At the DFT-PBEsol level, cubic MoRb3I6 (Fm-3m, no. 225) (at p = 15 GPa) shows a lattice constant a of 10.75 Å, a density of 5.958 g/cm³, a mean distance to the nearest neighbour of 2.836 Å and a mean distance from the Rb site to its first shell of neighbours of 3.604 Å.
According to DFT-PBE, tetragonal RuTa (P4/mmm, no. 123) has a lattice constant a of 3.056 Å, a lattice constant c of 3.425 Å, a density of 14.64 g/cm³, a mean distance to the nearest neighbour of 2.757 Å, a shortest distance from Ru to its first shell of neighbours of 2.757 Å and a longest distance from Ru to its first shell of neighbours of 3.425 Å. Experimentally, RuTa (P4/mmm) has a = 3.053, c = 3.389 Å (diffraction) and a density of 14.83 g/cm³ (L1_0).
At the DFT-PBE level, In3GaAs4 (Amm2) (at 4 GPa) shows a lattice constant a of 4.201 Å, a lattice constant b of 8.420 Å, a lattice constant c of 11.90 Å, a density of 5.630 g/cm³, a mean distance to the nearest neighbour of 2.533 Å and a shortest distance from In to its first shell of neighbours of 2.585 Å.
At the PBE+D3(BJ) level, hexagonal MoWS4 (P-6m2, no. 187) (under biaxial strain of -1% in the (0001) plane) shows a lattice constant a of 3.119 Å, a lattice constant c of 12.14 Å, a density of 6.622 g/cm³, a mean distance to the nearest neighbour of 2.397 Å, a shortest distance from W to its first shell of neighbours of 2.401 Å and a longest distance from W to its first shell of neighbours of 2.401 Å.